Formula & Symmetry & System & Functional & Remark & Result & expt. \\
\hline
Sb2SeTe2 & - & sheet & DFT (PBEsol) & doubtful & electron affinity (EA) 4.66 eV & - \\
Ga6Te2SeS3 & - & sheet & DFT (r2SCAN) & doubtful & electron affinity (EA) 4.14 eV & - \\
tetragonal SiGe3 & P-4m2, #115 & - & DFT (PBEsol) & - & highest Gamma-point phonon wavenumber of the calculated cell 390.4 cm⁻¹ & - \\
Si2CGe & I-42d & - & DFT (PBEsol) & - & formation energy from the elements 0.12 eV/atom & - \\
hexagonal BaFe2S4 & P6_3, #173 & cobalt atom occupying an iron lattice site, 1 in 8 & DFT-LDA & - & calculated E_gap (HOMO-LUMO) 0.000 eV & - \\
Li5In4 & - & (0001) film, about 9 Å thick ({111} on the underlying cubic axes), with Cd for the outermost Li & DFT (PBEsol) & doubtful & density of electronic states g(E) within roughly 0.2 eV on either side of the Fermi level 0.231 states/eV per atom & - \\
orthorhombic AlBSbP & I2_12_12_1, #24 & - & DFT (PBEsol) & - & average distance d_avg from P to the 4 nearest atoms 2.179 Å & - \\
rhombohedral GaAl4P5 & R3m, #160 & (11-20) surface, 3.9 Å film & MACE-MPA-0 (machine-learned potential) & - & surface energy γ 0.74 J/m^2 & - \\
trigonal Cu2HfP2 & P-3m1, #164 & neutral hafnium monovacancy, 30-atom cell & WC & - & density of electronic states g(E) within roughly 0.4 eV on either side of the Fermi level 0.322 states/eV per atom & - \\
tetragonal Cd2TeSe & P-4m2, #115 & - & DFT (PBEsol) & - & volume 31.2 Å³ per atom & - \\
GaAl2InO6 & R3 & neutral Ga-on-Al antisite (site 2 of 2), 40-atom cell, from the pure elements & DFT (PBEsol) & - & defect formation energy 2.86 eV & - \\
Al4As3P & Pm & - & hybrid DFT (HSE06) & doubtful: it includes the strain energy of another functional's geometry & formation energy referenced to the R-3m phases of AlP and AlAs 10.07 meV per atom & - \\
monoclinic Si2GeN4 & P2_1/m, #11 & - & DFT (PBEsol) & - & formation energy referenced to the P63/m phases of Si3N4 and Ge3N4 7.102 meV per atom & - \\
cubic V12FeCoNi2 & Fm-3, #202 & - & LAK & doubtful: it includes the strain energy of another functional's geometry & formation energy from the elements -0.02 eV/atom & - \\
AlB2-type scandium diboride & P6/mmm, #191 & (11-20) surface, 7.8 Å film & MS2 & - & WF 3.74 eV & work function = 5 eV (single crystal, (11-20) face, synchrotron X-ray photoemission) \\
trigonal TiSn2SSe5 & P3m1, #156 & neutral titanium monovacancy, 36-atom cell & PBE+D3(BJ) & - & mean radial displacement of the defect's first coordination shell (positive outward) -0.039 Å; largest displacement magnitude among host-lattice atoms 0.204 Å & - \\
tetragonal SnGeSi6 & P-42m, #111 & neutral silicon-on-germanium antisite, 32-atom cell & DFT-LDA & - & calculated E_gap (HOMO-LUMO) 0.080 eV & - \\
orthorhombic nickel germanide & Pnma, #62 & - & DFT (PBEsol) & - & volume 13.1 Å³ per atom & volume = 13.40 Å³/atom (diffraction) \\
monoclinic Mg3Zn2O5 & C2/m, #12 & (100) surface, 17.3 Å film & HSE06+D4 & - & valence band maximum below the vacuum level 5.43 eV & - \\
orthorhombic PZT 50/50 & Pmm2, #25 & neutral oxygen monovacancy (next to 2 Zr), 30-atom cell, from the pure elements & AM05 & doubtful: it includes the strain energy of another functional's geometry & defect formation energy 5.30 eV & - \\
trigonal Zn2HgSeTe2 & P3m1, #156 & - & DFT (PBEsol) & - & calculated E_gap (HOMO-LUMO) 0.000 eV & - \\
trigonal Ga5AlN4As2 & P3m1, #156 & neutral aluminum interstitial, 36-atom cell, from the pure elements & DFT (r2SCAN) & - & defect formation energy 1.00 eV & - \\
rhombohedral MgAl7 & R-3m, #166 & gold atom occupying a magnesium lattice site, 1 in 4 & DFT (PBEsol) & - & unit-cell parameter a 2.864 Å; lattice parameter c 55.99 Å; doped-site bond distance d_avg, averaged over the 12 nearest neighbours 2.898 Å; change in average atomic volume -1.823 % & - \\
γ′-Ni3Ga & - & - & DFT (PBEsol) & - & volume 11.0 Å³ per atom & - \\